According to HSE06+D3(BJ), NbWS$_{4}$ (P2/m, #10) has a cell volume per atom of 17.0 A^3/atom. At the r²SCAN level, Co$_{4}$CuAgAl$_{2}$ (Cmmm, #65) (biaxially strained by +3% in the (001) plane) shows a cell volume per atom of 13.1 A^3/atom. At the r²SCAN level, wurtzite BeS (P63mc) shows a cell volume per atom of 14.5 A^3/atom. According to HSE, ordered Sn$_{0.4}$Si$_{0.2}$Ge$_{0.4}$ (R3m, #160) (at 6 GPa) has a cell volume per atom of 24.8 A^3/atom. According to GGA-PBEsol, K2SCl6 (Fm-3m) has a cell volume per atom of 25.0 A^3/atom. At the MS-B86bl level, TiRu$_{6}$Rh (Fm$\bar{3}$m, #225) shows a cell volume per atom of 13.7 A^3/atom. According to r²SCAN, LiLa$_{2}$C$_{3}$O$_{9}$F (P$\bar{6}$m2, #187) has a cell volume per atom of 11.8 A^3/atom. When LaAuGe (P63mc) is measured, the volume is 23.45 Å³/atom (diffraction). According to PET-OMat-S (machine-learned potential), LaAuGe (P-6m2) has a cell volume per atom of 24.3 A^3/atom. According to GGA-PBEsol, NbW$_{4}$Mo (C2/m, #12) (uniaxially strained by +3% along [010]) has a cell volume per atom of 16.1 A^3/atom. At the GGA-PBEsol level, Na$_{2}$InYIBr$_{5}$ (P1, #1) shows a cell volume per atom of 33.6 A^3/atom. At the HSE level, ScPdCuGe$_{2}$ (I$\bar{4}$m2, #119) shows a cell volume per atom of 16.5 A^3/atom. Measurements on SrNb2O6 (P21/c) find a volume of 13.18 Å³/atom (diffraction). At the r²SCAN level, SrNb$_{2}$O$_{6}$ (strontium metaniobate) (C2/m, #12) shows a cell volume per atom of 14.7 A^3/atom. According to SevenNet-l3i5 (machine-learned potential), Ba$_{2}$ScZrO$_{6}$ (Fm$\bar{3}$m, #225) has a cell volume per atom of 15.2 A^3/atom. According to r²SCAN, TaMo (Imma) has a cell volume per atom of 16.7 A^3/atom. At the r²SCAN level, Cu$_{2}$SnSSe$_{2}$ (Cmc2$_{1}$, #36) shows a cell volume per atom of 22.2 A^3/atom. According to GGA-PBEsol, IrAgLi2Cl6 (P-3m1) has a cell volume per atom of 27.8 A^3/atom. According to GGA-PBEsol, ordered BeZn$_{0.5}$Hg$_{0.5}$S$_{2}$ (P$\bar{4}$2m, #111) has a cell volume per atom of 17.8 A^3/atom. At the r2SCAN+rVV10 level, Ni$_{3}$Zn$_{3}$Ga (R$\bar{3}$m, #166) shows a cell volume per atom of 12.8 A^3/atom. According to HSE, Mo$_{2}$Ag$_{2}$Cu (I4mm, #107) (at 4 GPa) has a cell volume per atom of 14.9 A^3/atom. At the MACE-MPA-0+D3(BJ) (machine-learned potential) level, BaTiAs$_{2}$O$_{8}$ (P$\bar{3}$, #147) shows a cell volume per atom of 14.6 A^3/atom. At the PET-OMat-S (machine-learned potential) level, HgAs$_{2}$ (Pna2$_{1}$, #33) shows a cell volume per atom of 29.1 A^3/atom. At the HISS level, K$_{2}$SnSeTe (P2$_{1}$/m, #11) shows a cell volume per atom of 39.5 A^3/atom. According to r²SCAN, ordered In$_{0.2}$Al$_{0.8}$Sb$_{0.2}$P$_{0.8}$ (Cm, #8) has a cell volume per atom of 23.1 A^3/atom. At the HSE06+D3(BJ) level, HfTiS2Se2 (P2/m) shows a cell volume per atom of 20.9 A^3/atom.